DFT results

RPA@r²SCAN predicts that Ga₃BP₃Sb in P3m1 has a formation energy of -0.10 eV per atom.
r2SCAN predicts that MgOF in C2/m has a lowest zone-center optical phonon frequency (negative if imaginary) of 195.2 cm-1, an average high-frequency dielectric constant of 2.436 and a long-wavelength refractive index n_∞ averaged over polarisation directions of 1.561.
PBEsol gives TiAlC₂ in P4/mmm (on the lattice of HfAlC2) a N(E) within ~0.2 eV of E_F of 0.552 states/eV per atom and a mean carrier speed at the Fermi energy of 4.254 10⁵ m/s.
rigid-ion Morse (force field) predicts that CaIrO3-type magnesium metasilicate has a mean atomic volume of 8.7 Å³ per atom. In experiments on MgSiO3 (Pbca), the volume is 10.42 Å³/atom (diffraction).